{"formula": "ordered Zr₀.₅Ti₀.₅CrN₂", "sg": "P2/m", "xc": "MACE-MPA-0 (machine-learned potential)", "lowest zone-center optical phonon frequency (negative if imaginary) [cm-1]": 44.24}
{"formula": "MoMnO4", "sg": "Cmmm", "xc": "PBE", "density [g/cm³]": 5.538, "mean nearest-neighbour (NN) spacing [Å]": 1.959, "a [Å]": 6.488, "lattice constant b [Å]": 6.783, "c [Å]": 2.928, "average of the 6 shortest interatomic distances from the Mo site [Å]": 1.978, "experiment": "MoMnO4 (monoclinic, C2/m): density 4.05 g/cm³ (298 K)"}
{"formula": "Ge₇Pd₁₆V₆", "sg": "I4̄2m", "xc": "PBE", "mean atomic volume [Å^3/atom]": 15.6}
{"formula": "CdPbSSe", "sg": "Cm", "xc": "PET-OMat-S (machine-learned potential)", "mean atomic volume [Å^3/atom]": 30.4}
{"formula": "Ta2NbAsO10", "sg": "Amm2", "case": "+3% biaxial strain in the (001) plane, other dimensions held", "xc": "HSE06@PBE", "calculated smallest valence-to-conduction band gap at the same k-point [eV]": 4.367}
{"formula": "ordered Ge₀.₆₂₅Si₀.₃₇₅", "sg": "P3m1", "case": "-0.8% uniaxial strain along [11-20]", "xc": "CHGNet 0.3.0 (machine-learned potential)", "lowest zone-center optical phonon frequency (negative if imaginary) [cm-1]": 23.78}
{"formula": "tetragonal SRO", "sg": "I4/mcm", "xc": "WC", "net magnetic moment μ [μB/atom]": 0.36, "experiment": "SrRuO3 (orthorhombic perovskite, Pnma): saturation moment per atom 0.32 μB (single crystal, magnetization)"}
{"formula": "Cu₆SbSn", "sg": "Pmm2", "case": "+3% uniaxial strain along [001]", "xc": "PET-OMAD-S (machine-learned potential)", "mean atomic volume [Å^3/atom]": 14.2}
{"formula": "alpha-cristobalite silica", "case": "-1% biaxial strain in the (100) plane", "xc": "PBEsol", "mean atomic volume [Å^3/atom]": 14.6, "experiment": "unstrained SiO2 (P41212): volume 14.27 Å³/atom (296 K, diffraction)"}
{"formula": "BiO₁₀Sr₅V₂", "sg": "Cm", "xc": "PBE+U", "mean atomic volume [Å^3/atom]": 15.1}
{"formula": "calcium sulfate", "sg": "F4̄3m", "case": "+2% uniaxial strain along [111]", "xc": "r2SCAN", "ε_∞ (isotropic average)": 1.776, "long-wavelength refractive index n_∞ averaged over polarisation directions": 1.333, "extraordinary minus ordinary refractive index": 0.003, "experiment": "unstrained CaSO4 (anhydrite, Cmcm): electronic permittivity 2.5 (polycrystal, at optical frequencies), refractive index 1.575, size of the birefringence 0.044 (single crystal, average value for the natural mineral)"}
{"formula": "In₃N₈Sc₄Y", "sg": "Pm", "xc": "PBEsol", "hole eff. mass (directional harmonic avg.) [m_e]": 0.596}
{"formula": "BaLa₂O₆Ti", "sg": "R32", "case": "at 4 GPa", "xc": "r2SCAN0", "calculated smallest valence-to-conduction band gap at the same k-point [eV]": 4.539}
{"formula": "copper stannate", "sg": "R32", "xc": "HSEsol", "net magnetic moment μ [μB/atom]": 0.20}
{"formula": "sinoite (disilicon dinitride oxide)", "case": "at 4 GPa", "xc": "LDA", "remark": "without LO-TO splitting", "ω_max(Γ) [cm-1]": 1055}
{"formula": "ZnHgSeTe", "sg": "R3m", "case": "-1.5% biaxial strain in the (10-10) plane", "xc": "PBEsol", "c [Å]": 21.02, "density [g/cm³]": 7.016, "mean nearest-neighbour (NN) spacing [Å]": 2.576, "shortest bond length from Zn to its first coordination sphere [Å]": 2.540, "distance from zinc to the furthest atom in its first coordination sphere [Å]": 2.608, "out-of-plane strain normal to (101̄0) [%]": 1.659}
{"formula": "ordered Ta₀.₅Nb₀.₅C", "sg": "R3̄m", "xc": "PBE", "a [Å]": 3.168, "c [Å]": 15.54, "density [g/cm³]": 10.99, "mean nearest-neighbour (NN) spacing [Å]": 2.236}
{"formula": "Ag6ZnSn", "sg": "Pmm2", "case": "+2.4% biaxial strain in the (100) plane", "xc": "PBEsol", "a [Å]": 4.568, "lattice constant b [Å]": 5.968, "c [Å]": 5.132, "density [g/cm³]": 9.866, "mean nearest-neighbour (NN) spacing [Å]": 2.843, "shortest bond length from Ag to its first coordination sphere [Å]": 2.813}
{"formula": "PbSSeZn", "sg": "P4/mmm", "xc": "PBEsol", "density of states N(E) averaged over approximately E_F ± 0.2 eV [states/eV per atom]": 0.216, "Fermi-surface average of v_F [10⁵ m/s]": 7.205}
{"formula": "Ta6C2N", "sg": "P312", "case": "+0.75% biaxial strain in the (0001) plane", "xc": "MACE-MPA-0 (machine-learned potential)", "mean atomic volume [Å^3/atom]": 13.9}
{"formula": "ordered Pt₂Ge₀.₅Si₀.₅", "sg": "P6̄m2", "xc": "RPBE", "density of states N(E) averaged over approximately E_F ± 0.2 eV [states/eV per atom]": 0.445}
{"formula": "AgCuInPd", "sg": "F4̄3m", "xc": "PBEsol", "total density of states (TDOS) at E_F [states/eV per atom]": 0.326, "Fermi-surface average of v_F [10⁵ m/s]": 11.11, "elastic stiffness constant C11 [GPa]": 134.7, "elastic stiffness constant C12 [GPa]": 138.9, "elastic stiffness constant C44 [GPa]": 65.94}
{"formula": "antimony telluride", "sg": "R3̄m", "xc": "PBE+D3(BJ)", "ΔH_f [eV/atom]": -0.13, "experiment": "formation enthalpy -56.5 kJ/mol (rhombohedral, 298 K)"}
{"formula": "AlFeLa₂O₆", "sg": "P4/mmm", "case": "at 20 GPa", "xc": "r2SCAN", "remark": "doubtful", "net magnetic moment μ [μB/atom]": 0.23}
{"formula": "Cl₆Cs₂PbSn", "sg": "P4/mmm", "case": "-1% biaxial strain in the (001) plane", "xc": "PBEsol", "mean atomic volume [Å^3/atom]": 33.9}
{"formula": "SSeW", "sg": "P6̄m2", "xc": "r2SCAN+rVV10", "remark": "doubtful: it includes the strain energy of another functional's geometry", "relative energy E_rel (reference: P3m1 ordering) [meV atom⁻¹]": 1.972}
{"formula": "Au2CuSn", "sg": "C2/m", "case": "at 0.5 GPa", "xc": "PBEsol", "mean atomic volume [Å^3/atom]": 17.4}
{"formula": "tetragonal germanium disulfide", "sg": "I4̄2d", "case": "-1.5% biaxial strain in the (110) plane", "xc": "PBEsol", "hole eff. mass (directional harmonic avg.) [m_e]": 0.569, "energy relative to the unstrained structure [meV atom⁻¹]": 1.736, "avg. in-plane stress (+ = tension) [GPa]": -0.646}
{"formula": "HfO₆Zr₂", "sg": "P3̄m1", "xc": "PBE", "ΔH_f [eV/atom]": -3.39}
{"formula": "O₂PbZn", "sg": "P4/nmm", "xc": "PBE", "calculated bandgap energy [eV]": 0.50}
{"formula": "AlN₅Sc₂Y₂", "sg": "R3m", "xc": "PBE", "ΔH_f [eV/atom]": -1.57}
{"formula": "ordered Sn₀.₇₅Si₀.₂₅O₂", "sg": "R3̄", "xc": "r2SCAN", "electron band mass [m_e]": 0.21}